Computed values

2H-WTe2 [P63/mmc], +1.6% biaxial strain in the (0001) plane by DFT-LDA → wavenumber of the lowest-lying optical phonon at the Brillouin zone centre (negative if imaginary) 27.32 1/cm
CuTa$_{5}$ [No. 12] by HSE12s → atomic volume 17.2 Å³ per atom
LiCu2Si [Fm-3m], at 20 GPa by DFT-LDA → atomic volume 9.8 Å³ per atom [measured: LiCu2Si (Fm-3m) at ambient pressure: volume 12.04 Å³/atom (diffraction)]
Ni$_{6}$Te$_{3}$Se [No. 146], at the lattice parameters of Pd$_{6}$Te$_{3}$Se by DFT (PBEsol) (remark: without LO-TO splitting) → maximum zone-center phonon frequency (no LO-TO splitting) 203 1/cm
hexagonal GaS by PET-OMat-S+D3(BJ) (machine-learned potential) → wavenumber of the lowest-lying optical phonon at the Brillouin zone centre (negative if imaginary) 26.01 1/cm
MgPd2Zn [Cmmm] by r2SCAN+SOC → atomic volume 14.7 Å³ per atom
Sn$_{2}$Rh [No. 225] by DFT (PBEsol) → atomic volume 21.1 Å³ per atom [measured: Sn2Rh (I4/mcm): volume 19.37 Å³/atom (diffraction)]
TiHf$_{2}$S$_{5}$Se [No. 8], +3% [100] uniaxial strain by HSE06+D3(BJ) (remark: without LO-TO splitting) → maximum zone-center phonon frequency (no LO-TO splitting) 357 1/cm
HgBeS$_{2}$ [No. 115], -2.25% [001] uniaxial strain by HSE06 hybrid DFT → calculated E$_{gap}$ 2.06 eV
In$_{2}$RhAu [No. 123] by DFT (PBEsol) → heat of formation -0.22 eV atom⁻¹
CoZr$_{2}$Si$_{2}$ [No. 12], +1.6% [010] uniaxial strain by HSE06 hybrid DFT (remark: without LO-TO splitting) → maximum zone-center phonon frequency (no LO-TO splitting) 413 1/cm
Bi$_{2}$CaSrBa$_{2}$Br$_{2}$ [No. 160] by rev-vdW-DF2 → bulk modulus K 26 GPa
Al$_{5}$InP$_{3}$Sb$_{3}$ [No. 156] by DFT (PBEsol) → arithmetic mean of the Voigt and Reuss shear moduli 30.31 GPa, Hill-averaged Young's modulus 78.04 GPa, elastic constant C$_{11}$ 102.5 GPa, elastic constant C$_{12}$ 39.74 GPa, elastic constant C$_{13}$ 35.38 GPa, elastic constant C$_{33}$ 125.6 GPa
Pd$_{2}$LaBaAs$_{2}$ [No. 164] by DFT (PBEsol) (remark: without LO-TO splitting) → maximum zone-center phonon frequency (no LO-TO splitting) 217 1/cm
Mn$_{5}$S$_{2}$Te$_{3}$ [No. 160], at the lattice parameters of Zn$_{5}$S$_{2}$Te$_{3}$ by r2SCAN meta-GGA → D(E) averaged from about 0.2 eV below to about 0.2 eV above E$_{F}$ 0.297 states/eV per atom, spin polarization near E$_{F}$ -61.53 %, largest single-site spin moment (m$_{max}$) 4.482 μ_B
InScYN$_{3}$ [No. 107], (001)-plane biaxial strain: +1.6%, cell clamped out of plane by r2SCAN meta-GGA → calculated direct gap E$_{g}$,dir 1.130 eV
SrLiNaSiO$_{4}$ [No. 82] by DFT-LDA → heat of formation -2.96 eV atom⁻¹
Zn$_{3}$Cd$_{2}$HgTe$_{6}$ [No. 156] by HISS+SOC → wavenumber of the lowest-lying optical phonon at the Brillouin zone centre (negative if imaginary) 20.37 1/cm
Al$_{2}$Ni [No. 71] by r2SCAN+rVV10 → heat of formation -0.40 eV atom⁻¹
Na$_{2}$RbCs$_{3}$P$_{2}$ [No. 156] by SevenNet-l3i5 (machine-learned potential) → arithmetic mean of the Voigt and Reuss shear moduli 8.13 GPa, Hill-averaged Young's modulus 20.70 GPa, highest phonon frequency at q = 0 for the cell used in the calculation 176.6 1/cm, mixing energy relative to Rb$_{2}$NaP and Cs$_{2}$NaP in the P63/mmc structure 2.659 meV atom⁻¹, Hill-averaged Poisson ratio 0.273, isotropic aggregate V$_{P}$ 2.827 km s⁻¹
CdPb$_{2}$I$_{6}$ [No. 162], biaxial ε$_{∥}$ = -2.25%, (0001) plane by DFT-LDA → energy relative to the unstrained structure 4.601 meV atom⁻¹, ⟨σ$_{∥}$⟩ (tension positive) -0.891 GPa
Ni$_{2}$V [No. 63] by v2-sregTM → magnetization M 0.19 Bohr magnetons per atom
Sc2Zn4AlGa3 [C222], on the lattice of Y2Zn4AlGa3 by r2SCAN meta-GGA → wavenumber of the lowest-lying optical phonon at the Brillouin zone centre (negative if imaginary) 29.44 1/cm
NiPdGe [No. 129], -1% [001] uniaxial strain by DFT (PBEsol) → intrinsic resistivity at 300 K 11.4 micro-ohm cm